DFT results

DSH gives rhombohedral Rb4CdP2 [R-3m, No. 166] a calculated smallest direct gap of 1.969 eV.

vdW-DF3-opt1 gives LaAuZn2Sn [I4mm] (remark: doubtful: it includes the strain energy of another functional's geometry) a formation energy per atom of -0.54 eV atom⁻¹.

DFT-r2SCAN gives monoclinic Cd2Zr3O8 [C2/m, No. 12] (uniaxial [001] strain of -2.4%, laterally clamped) a nearest-neighbor distance averaged over all atoms of 2.086 Å, a shortest bond length from O to its first coordination sphere of 2.044 Å and a longest O–X distance (X = first-shell neighbor) of 2.345 Å.

DFT-PBEsol gives orthorhombic La2Au3Ag [Pmm2, No. 25] (remark: without LO-TO splitting) a highest phonon wavenumber at q = 0 (without LO–TO splitting) of 164 cm^-1.

MACE-MPA-0 (machine-learned potential) gives rhombohedral La6MoO12 [R-3, No. 148] a lowest optical phonon frequency at Γ (imaginary shown as negative) of 80.31 cm^-1.

PBEsol+U gives rhombohedral AuCrS2 [R-3m, No. 166] (under biaxial strain of +2% in the (10-10) plane) a largest local spin magnetic moment μ_spin of 2.963 μB.

vdW-DF2 gives hexagonal Ga2TeSe [P-6m2, No. 187] (uniaxial [11-20] strain of +2.4%, laterally clamped) a lowest optical phonon frequency at Γ (imaginary shown as negative) of 14.87 cm^-1.

r²SCAN+SOC gives cubic Ba2ScFeO6 [Fm-3m, No. 225] (remark: not the ground state) a calculated energy gap of 0.61 eV.

DFT-r2SCAN gives trigonal DyZr2N3 [P-3m1, No. 164] an average volume per atom of 12.8 Å^3/atom.

MS0 gives TaRu4Al3 [P4/mmm] a formation energy per atom of -0.81 eV atom⁻¹.

PET-OMat-S (machine-learned potential) predicts that monoclinic PbGe2Te3 [Cm, No. 8] has a shear modulus (VRH average) of 16.01 GPa, a VRH Young's modulus of 40.56 GPa, a polycrystalline Poisson's ratio ν (Hill average) of 0.267, a longitudinal acoustic velocity (polycrystalline average) of 2.786 km/s, a polycrystalline shear wave velocity of 1.571 km/s and a Debye temperature Θ_D from the average sound velocity of 165.0 K.

DFT-r2SCAN gives tetragonal Al4PAs2Sb [I-42m, No. 121] (under uniaxial strain of +1% in the [100] direction) an average volume per atom of 23.8 Å^3/atom.

MS-PBEl gives Ta2W2MoN5 [P3m1] a formation energy per atom of -0.38 eV atom⁻¹.

CAM-B3LYP predicts that trigonal Ga3Al2BAs6 [P3m1, No. 156] (under biaxial strain of -0.8% in the (0001) plane) has a calculated smallest direct gap of 3.416 eV, an energy relative to the unstrained structure of 1.653 meV/atom and an average in-plane normal stress (+ tensile, − compressive) of -1.577 GPa.

DFT-PBEsol predicts that tetragonal LiAl3As2Se2 [P-4m2, No. 115] has a low-frequency dielectric constant of 9.3.

DFT-HSE06 predicts that orthorhombic Mg2SnO4 [Cmc2_1, No. 36] has a calculated smallest direct gap of 4.433 eV.

DFT-PBEsol predicts that CaMg2Sb2 [P-3m1] has an average volume per atom of 27.9 Å^3/atom. In experiments on CaMg2Sb2 (P-3m1), the volume is 28.51 Å³/atom (diffraction).

DFT-r2SCAN predicts that trigonal Mg2Cd4S3Se3 [P3m1, No. 156] (under 1.5 GPa) has a (V − V_0)/V_0 of -2.549 %.

DD-r²SCANH gives orthorhombic CdZnSeTe [I2_12_12_1, No. 24] (under 8 GPa) a calculated smallest direct gap of 2.186 eV.

vdW-DF predicts that rhombohedral RbKH2 [R3m, No. 160] has an average volume per atom of 26.1 Å^3/atom.

SCAN+rVV10 predicts that trigonal Si2GeSn [P3m1, No. 156] ((10-10) biaxial strain, ε_∥ = -3%, ε_⊥ = 0) has a density of states within about 0.2 eV of the Fermi energy of 0.108 states/eV per atom.

DFT-HSE06 gives Mg3ZnNi2In3 [P-62m] an average volume per atom of 17.6 Å^3/atom.

PET-OMat-S (machine-learned potential) gives MgY2Li [P4mm] a lowest optical phonon frequency at Γ (imaginary shown as negative) of 110.1 cm^-1.

DFT-HSE06 gives rhombohedral Cu3Al [R-3m, No. 166] (remark: doubtful) a density of states within about 0.2 eV of the Fermi energy of 0.176 states/eV per atom and a mean Fermi speed of 10.91 10⁵ m/s.

r²SCAN+rVV10 gives tetragonal RhNi2Co3 [P4/mmm, No. 123] a formation energy per atom of 0.03 eV atom⁻¹.

DFT-HSE06 gives cubic Ba2IrNiO6 [Fm-3m, No. 225] (under biaxial strain of +2% in the (001) plane) a lowest optical phonon frequency at Γ (imaginary shown as negative) of 107.6 cm^-1.

OFR2 predicts that hcp Au (under uniaxial strain of +1% in the [11-20] direction) (remark: doubtful: the k-mesh, or the interpolation on it, may be too coarse) has an energy relative to the unstrained structure of 0.736 meV/atom and a uniaxial normal stress (compression negative) of 1.319 GPa.

DFT-r2SCAN predicts that monoclinic Li2YSbSe4 [P2/m, No. 10] has a reciprocal of the direction-averaged inverse hole effective mass of 0.300 m_0 and a highest Γ-point phonon frequency of the simulation cell of 256.1 cm^-1.

SevenNet-0+D3(BJ) (machine-learned potential) predicts that cubic CsCdCl3 [Pm-3m, No. 221] (under biaxial strain of +1.5% in the (001) plane) (remark: without LO-TO splitting) has a highest phonon wavenumber at q = 0 (without LO–TO splitting) of 221 cm^-1.

r²SCAN+rVV10 predicts that rhombohedral SnB2TiO6 [R-3, No. 148] (under biaxial strain of +0.8% in the (11-20) plane) has an energy relative to the unstrained structure of 1.020 meV/atom and an average in-plane normal stress (+ tensile, − compressive) of 1.838 GPa.

HSE06+BSE gives hexagonal MoO3 [P6_3, No. 173] (under biaxial strain of -2.4% in the (10-10) plane) an E_b^exc of the direct-exciton ground state of 0.502 eV, an E_X (lowest bright state) of 3.299 eV and a 589 nm refractive index with excitonic contributions included of 2.677. Measurements on unstrained MoO3 (Pnma) find a refractive index of 2.3.

PET-OMat-S (machine-learned potential) predicts that orthorhombic NiCuAl [Cmcm, No. 63] (remark: doubtful: it relaxed to a cell whose proportions differ from the given one's by over 8%) has a lowest optical phonon frequency at Γ (imaginary shown as negative) of 59.39 cm^-1.